compound & symmetry & system & method & remark & result & observed \\
\hline
Al₃BP₂As₂ & Pmm2 & - & SevenNet-0 (machine-learned potential) & without LO-TO splitting & highest-frequency Γ mode without LO–TO splitting 614 1/cm & - \\
SnSi3C2Ge2 & Pm & -0.8% biaxial strain in the (010) plane & r2SCAN meta-GGA & - & volume per atom 16.4 A^3/atom & - \\
CrTi₄NbN₆ & P-3m1 & - & HSE06 hybrid DFT & - & computed VBM–CBM gap 0.00 eV & - \\
Rb₂K₂Ni₃O₆ & C2/m & - & PBE+U & - & volume per atom 17.7 A^3/atom & - \\
Sc2GaAlO6 & P-6m2 & -0.75% biaxial strain in the (10-10) plane & DFT (PBEsol) & - & E_strain 1.308 meV/atom; ⟨σ∥⟩ (tension positive) -2.380 GPa & - \\
ordered ZnS₀.₅Se₀.₅ & R3m & - & DFT (PBEsol) & - & volume per atom 20.7 A^3/atom & - \\
cubic perovskite CaSnO3 & Pm-3m & - & MS2 & doubtful & directionally averaged hole effective mass (harmonic mean) 1.036 mₑ & - \\
ordered AlAs₀.₅Sb₀.₅ & P-4m2 & - & PBE+D3 & - & bulk modulus B 59 GPa & - \\
monoclinic hafnium oxide & P2₁/c & - & r2SCAN meta-GGA & - & computed Eg (direct) 4.664 eV & smallest direct gap 5.61 eV (monoclinic, powder, 300 K, diffuse reflectance) \\
KAuO₂ (potassium aurate) & Cmcm & under uniaxial strain of +2% in the [001] direction, other dimensions fixed & DFT (PBE) & - & uniaxial tensile stress (negative in compression) 3.336 GPa & - \\
FePd6Ag & P4/mmm & - & DFT (PBE) & - & computed VBM–CBM gap 0.00 eV & - \\
HfWTi₂O₈ & P-4m2 & biaxially strained by +3% in the (110) plane & CHGNet 0.3.0 (machine-learned potential) & - & E_strain 8.004 meV/atom; ⟨σ∥⟩ (tension positive) 3.459 GPa & - \\
tetragonal zirconium oxysulfide & P4/nmm & -3% [110] uniaxial strain & GW (G0W0 from PBE) & - & computed VBM–CBM gap 1.54 eV & - \\
Sn₃Ge₄Se₄Te₃ & R3m & biaxially strained by +2.4% in the (0001) plane & DFT (PBEsol) & - & volume per atom 26.1 A^3/atom & - \\
vacancy-ordered double perovskite rubidium hexachlorostannate & - & +3% [110] uniaxial strain & AM05 & - & E_strain 1.072 meV/atom; uniaxial tensile stress (negative in compression) 0.358 GPa & - \\
BiInSe₃ & - & isolated sheet, biaxial in-plane strain ε = +1.6% & r2SCAN meta-GGA & - & E_strain 4.439 meV/atom; mean in-plane 2D stress (positive = tensile) 1.500 N/m & - \\
NdPd2Si2 & I4/mmm & - & DFT (PBEsol) & - & volume per atom 17.2 A^3/atom & - \\
Ge₂ZrNbO₆ & Amm2 & - & WC & - & N(E) within ~0.2 eV of EF 0.362 states/eV per atom & - \\
ordered Ta₀.₅Nb₀.₅P & Imm2 & - & DFT (PBE) & - & E_f -1.02 eV/atom & - \\
ZnCdCuO₃ & P4mm & - & rev-vdW-DF2 & - & magnetization M 0.02 μB per atom & - \\
β-silicon carbide & - & - & DFT (PBEsol) & - & directionally averaged hole effective mass (harmonic mean) 0.491 mₑ & hole mass 0.45 m_e (3C) \\
NbWMo₂S₈ & Pmm2 & -2% [010] uniaxial strain & rev-vdW-DF2 & - & N(E) within ~0.4 eV of EF 0.241 states/eV per atom; E_strain 1.808 meV/atom; uniaxial tensile stress (negative in compression) -1.413 GPa & - \\
HfTaN & Pmn2₁ & Pmn21 chemical order, 50% hetero-pairs & DFT (PBEsol) & - & computed VBM–CBM gap 0.00 eV & - \\
CoMnV₂O₇ & C2 & - & DFT (PBEsol) & - & density ρ 4.226 g/cc; avg. NN distance rNN 1.775 Å; unit cell dimension a 6.218 Å; b-axis lattice constant 8.449 Å; unit cell dimension c 5.025 Å; angle between the a and c axes of the conventional cell 102.7 ° & - \\
NiO (nickel oxide) & Cmce & lattice fixed to that of SnO & rVV10 & - & N(E) within ~0.4 eV of EF 0.634 states/eV per atom; spin polarization ratio near the Fermi energy -65.37 %; highest spin moment of any atom 1.423 μ_B & unstrained NiO (rock salt, Fm-3m): ordered moment 1.8 μB (for Ni, approximate) \\
TaSiC₂ & P3m1 & P3m1 chemical order, 38% hetero-pairs & DFT (PBEsol) & doubtful: it includes the strain energy of another functional's geometry & E_f 0.06 eV/atom & - \\
AuInS₂ & - & isolated sheet & PET-OMAD-S (machine-learned potential) & without LO-TO splitting & highest-frequency Γ mode without LO–TO splitting 296 1/cm & - \\
L10 CoNi & P4/mmm & - & vdW-DF-cx & - & magnetization M 1.14 μB per atom & CoNi (alloy, Fm-3m): saturation moment per atom 1.235 μB (magnetic induction) \\
Sc2GaN3 & P-3m1 & -2.25% biaxial strain in the (0001) plane, other dimensions held & HSE06 hybrid DFT & - & computed Eg (direct) 3.076 eV & - \\
2H-aluminum phosphide & - & - & r²SCAN+D3(BJ) & - & computed VBM–CBM gap 2.32 eV & AlP (zincblende, F-43m): band gap 2.52 eV (300 K, indirect) \\
ZrTaTi₂Si₄ & Pmmm & - & r2SCAN meta-GGA & - & E_f -0.43 eV/atom & - \\
V₂WMoS₈ & P-6m2 & biaxially strained by -0.75% in the (0001) plane & rev-vdW-DF2 & - & volume per atom 17.3 A^3/atom & - \\